Computed values

cubic FePb₂TaO₆ (Fm-3m), [001] axis strained uniaxially by -2%
functional: DFT-PBE
remark: not the ground state
V/N: 12.4 Å3/atom

monoclinic SnSi₅Ge₆ (Pm), [100] axis strained uniaxially by +0.8%
functional: GFN1-xTB (tight binding)
V/N: 23.9 Å3/atom

SrCaTiO4 (I4mm)
functional: rigid-ion Morse (force field)
V/N: 13.1 Å3/atom

orthorhombic Ti₂IrCo₂Al (Amm2), -0.75% equibiaxial strain in (100)
functional: PET-OMat-S (machine-learned potential)
V/N: 13.5 Å3/atom

monoclinic In₄AsPSb₂ (Pm), [100] axis strained uniaxially by -1%
functional: PET-OMAD-S (machine-learned potential)
V/N: 30.3 Å3/atom

tetragonal Mn₂CoPd (P4/mmm)
functional: DFT-PBEsol
V/N: 12.8 Å3/atom

Hf3ZrN2 (Amm2), +2.4% uniaxial strain along [001]
functional: PET-MAD-S 1.6 (machine-learned potential)
V/N: 15.7 Å3/atom

NbCo (Pm-3m)
functional: DFT-PBEsol
V/N: 14.1 Å3/atom

cubic Cs₂FeCdC₆N₆ (Fm-3m)
functional: MACE-MPA-0 (machine-learned potential)
V/N: 19.6 Å3/atom

MgTe (Fm-3m)
functional: PBE+SOC
V/N: 26.7 Å3/atom
experimental value: MgTe (P63mc): volume = 33.00 Å³/atom (diffraction)

rhombohedral Mn₂OSe (R-3m), 10 GPa
functional: DFT-PBEsol
V/N: 12.2 Å3/atom

Pb2ZrTiO6 (Fm-3m)
functional: DFT-PBE
V/N: 13.5 Å3/atom

breithauptite (NiSb) (P6₃/mmc), -1% equibiaxial strain in (0001)
functional: MACE-MPA-0 (machine-learned potential)
V/N: 17.5 Å3/atom
experimental value: unstrained NiSb (P63/mmc): volume = 17.22 Å³/atom (diffraction)

WMoO6 (Cmcm), Cmcm order with 67% unlike pairs
functional: DFT-PBEsol
V/N: 13.9 Å3/atom

hexagonal Na₂NCl (P-6m2)
functional: DFT-PBE
V/N: 19.6 Å3/atom

rhombohedral NaLiTa₂S₆ (R32)
functional: DFT-PBEsol
V/N: 19.8 Å3/atom

rhombohedral RhPt (R-3m), -1.6% equibiaxial strain in (0001)
functional: DFT-PBE
V/N: 14.6 Å3/atom

GaAlO3 (R3m), -2% biaxial strain in the (0001) plane
functional: TPSS
V/N: 9.6 Å3/atom

monoclinic BaTi₂O₅ (C2/m), +1.5% equibiaxial strain in (001)
functional: SevenNet-0 (machine-learned potential)
V/N: 13.3 Å3/atom
experimental value: unstrained BaTi2O5 (C2/m): volume = 12.68 Å³/atom (diffraction)

orthorhombic PbHgSeTe (Pmm2)
functional: PBEsol+D3(BJ)
V/N: 36.2 Å3/atom

Sn2Pb2Se3Te (P4/mmm)
functional: PET-OMAD-S (machine-learned potential)
V/N: 28.8 Å3/atom

trigonal Cu₄InGa₃O₈ (P-3m1)
functional: DFT-PBEsol
V/N: 11.6 Å3/atom

CdHgZn3Te5 (Cm), Cm order with 67% unlike pairs
functional: Stillinger-Weber (force field)
V/N: 30.4 Å3/atom

monoclinic Pb₈S₃Se₃Te₂ (Pm)
functional: rev-vdW-DF2
V/N: 29.9 Å3/atom

tetragonal WMoIrO₉ (P4mm), 6 GPa
functional: DFT-PBEsol
V/N: 13.1 Å3/atom

monoclinic GaSc₂AlB₂N₆ (Cm), [100] axis strained uniaxially by -2%
functional: PET-MAD-S 1.6 (machine-learned potential)
V/N: 10.2 Å3/atom

cubic Ba₂ZnSO₆ (Fm-3m)
functional: DFT-PBE
V/N: 12.5 Å3/atom

rhombohedral HfSiC₂ (R3m), +2% equibiaxial strain in (0001)
functional: PET-MAD-S 1.6+D3(BJ) (machine-learned potential)
V/N: 13.3 Å3/atom

monoclinic CaBAs (C2/m), -1.2% equibiaxial strain in (001)
functional: DFT-PBEsol
V/N: 20.3 Å3/atom

beta-tin Si (I41/amd)
functional: DFT (LDA)
V/N: 14.8 Å3/atom
experimental value: Si (Fd-3m): volume = 20.02 Å³/atom (300 K, diffraction)

tetragonal Mo₂FeB₂ (P4/mbm), [100] axis strained uniaxially by -1%
functional: DFT-PBEsol
V/N: 10.2 Å3/atom
experimental value: unstrained Mo2FeB2 (P4/mbm): volume = 10.60 Å³/atom (diffraction)

hexagonal Na₃P
functional: DFT-PBEsol
V/N: 23.2 Å3/atom
experimental value: volume = 23.32 Å³/atom (165 K, diffraction)